Calculated properties

MgMnO₃ in I4/mcm, No. 140
functional: DFT (PBE)
magnetization M: 0.00 μB/atom

CuSn2GeO4 in Cm, at 2 GPa
functional: rev-vdW-DF2
magnetization M: 0.08 μB/atom

MoFeNi₂P₂ in Amm2, No. 38, +2% isotropic strain within the (001) plane
functional: DFT (PBE)
magnetization M: 0.34 μB/atom

spinel GeFe₂O₄
functional: DFT (PBE)
magnetization M: 1.14 μB/atom

MnOF in Pnma, No. 62
functional: rev-vdW-DF2
magnetization M: 1.33 μB/atom

NiTiO₃ in R3c, No. 161, (0001)-plane biaxial strain: +2%, cell clamped out of plane
functional: DFT (PBE)
magnetization M: 0.00 μB/atom
experiment: unstrained NiTiO3 (R-3): saturation moment per atom 0.446 μB (in a saturating field, 1.5 K, pulsed-field magnetisation)

CrHfCN in R3m, No. 160
functional: MS2
remark: not the ground state
magnetization M: 0.65 μB/atom

MnAl in Pm-3m, No. 221
functional: DFT (PBE)
magnetization M: 0.93 μB/atom